CsNbN2 (Fd-3m): calculated and measured properties

Lattice constant a: expt.: 8.74 Å (single crystal, single-crystal X-ray diffraction) | calculated: HSE 8.858 Å